Calculated properties

compound & space group & system & measured & theory & remark & result \\
\hline
beta′-ZnAg & - & - & - & GGA-PBEsol & without LO-TO splitting & ω_max(Γ) 162 cm^-1 \\
γ′-trinickel aluminide & Pm-3m, no. 221 & under uniaxial strain of +2.4% in the [001] direction, other dimensions fixed & unstrained Ni3Al (cubic Cu3Au type (L1_2), Pm-3m): ordered moment 0.075 μB (for Ni, magnetisation) & GGA-PBEsol & - & density of states N(E) averaged over approximately EF ± 0.2 eV 0.923 states/eV per atom; mean carrier speed at the Fermi energy 2.352 10⁵ m/s; spin polarization P close to the Fermi level -40.54 %; maximum spin magnetic moment on a single atom 0.242 μ_B; ΔE vs. the undeformed cell 4.853 meV per atom; uniaxial stress (+ tensile, − compressive) 6.104 GPa \\
F8 Ge1 Pb1 & C2/m, no. 12 & - & - & PBE+D3(BJ) & without LO-TO splitting & ω_max(Γ) 742 cm^-1 \\
Co1 Ni2 Si6 & Immm, no. 71 & - & - & GFN1-xTB (tight binding) & - & atomic volume 14.4 A^3/atom \\
Ruddlesden-Popper Ba2PbO4 & I4/mmm & - & band gap 1.7 eV (tetragonal, powder) & GGA-PBE & - & calculated electronic band gap 1.43 eV \\
Ge1 O8 Si1 Sn2 & P2/m, no. 10 & under biaxial strain of +4.5% in the (001) plane, other dimensions fixed & - & revPBE+D3(BJ) & - & ΔE vs. the undeformed cell 56.87 meV per atom; avg. in-plane stress (+ = tension) 17.30 GPa \\
Co3 Ni2 Si10 & Immm, no. 71 & -2% biaxial strain parallel to (001) & - & MACE-MPA-0 (machine-learned potential) & - & ΔE vs. the undeformed cell 11.20 meV per atom; avg. in-plane stress (+ = tension) -7.080 GPa \\
Zn2NI & P3m1 & - & - & PET-OMAD-S+D3(BJ) (machine-learned potential) & - & polycrystalline shear modulus in the Voigt-Reuss-Hill approximation 14.24 GPa; polycrystalline Young's modulus (Hill) 39.50 GPa; elastic stiffness c11 140.1 GPa; elastic stiffness c12 51.45 GPa; elastic stiffness c13 19.42 GPa; elastic stiffness c33 87.07 GPa \\
Cd1 O8 Sn2 Zn3 & Pm, no. 6 & uniaxial strain ε = -1.2% along [001] & - & GGA-PBEsol & - & electron effective mass m* 0.16 mₑ \\
Ag1 F12 Li1 Sb2 & R-3m, no. 166 & - & - & GGA-PBEsol & - & atomic volume 17.3 A^3/atom \\
As1 Li2 P1 S6 & Cm, no. 8 & - & - & r²SCAN & - & hole effective mass (harmonic mean over directions) 1.130 mₑ \\
Co1 Cu2 F7 V1 & Imma, no. 74 & - & - & PBE+U & - & atomic volume 13.0 A^3/atom \\